Simulation summary

Q: What does optB88-vdW give for Pb₂TiHfO₆ (Pmm2)?
A: The calculated energy band gap is 2.49 eV.

Q: What does DFT-LDA give for a two-dimensional crystal of HfTiSe₄ (uniaxial strain of +1% parallel to the shortest primitive vector)?
A: The strain energy per atom is 0.844 meV per atom and the uniaxial stress (tension positive) is 0.718 N/m.

Task: estimate the BLYP result for rock salt hafnium mononitride.
Answer: V/N 12.1 Å³/atom
As measured, it has a volume of 11.53 Å³/atom (diffraction).

Q: What does PBE+U give for RbFeTi₃O₈ (Cm)?
A: The maximum local spin moment is 4.280 μB.

Task: estimate the r2SCAN meta-GGA result for hcp hafnium metal (P6₃/mmc) (+0.75% equibiaxial strain in (101̄0)).
Answer: wavenumber of the lowest-lying optical phonon at the Brillouin zone centre (negative if imaginary) 85.69 cm⁻¹

Task: estimate the r2SCAN+rVV10 result for InGaSe₂ (P6₃mc).
Answer: electron effective mass m* 0.11 m0

Q: What does PET-MAD-S 1.6 (machine-learned potential) give for ZnHgSeTe (Pmm2)?
A: The VRH shear modulus G is 17.55 GPa, the Hill Young's modulus EH is 46.89 GPa, the Poisson's ratio νH in the Hill approximation is 0.336, the longitudinal sound velocity vl (polycrystalline) is 3.232 km s⁻¹, the S-wave velocity of the polycrystalline material is 1.606 km s⁻¹ and the Debye temperature from elastic wave velocities is 175.0 K.

Q: What does HSE06@PBE give for Al₃P₂As (Cm) (in the Ga₃P₂As lattice)?
A: The calculated smallest valence-to-conduction band gap at the same k-point is 2.701 eV.

Task: estimate the rev-vdW-DF2 result for MnFeSe2 (P-4m2).
Answer: magnetic moment per atom 0.74 Bohr magnetons per atom

Task: estimate the PET-MAD-S 1.6 (machine-learned potential) result for SnSi3 (P3m1) (+3.6% uniaxial strain along [1-100], other dimensions held).
Answer: strain energy per atom 11.49 meV per atom and longitudinal stress in uniaxial tension (+) or compression (−) 4.309 GPa

Q: What does DFT (PBE) give for RuFe (Pm3̄m)?
A: The mean density of states in a window of roughly ±0.2 eV centred on EF is 1.390 states/eV per atom, the mean carrier speed at the Fermi energy is 3.759 10⁵ m/s, the spin polarization near the Fermi level is -12.54 %, the VRH shear modulus G is 93.96 GPa, the Hill Young's modulus EH is 246.2 GPa and the elastic stiffness c11 is 276.9 GPa.

Q: What does r2SCAN meta-GGA give for Ti₃Sn (Pm3̄m)?
A: The V/N is 17.9 Å³/atom.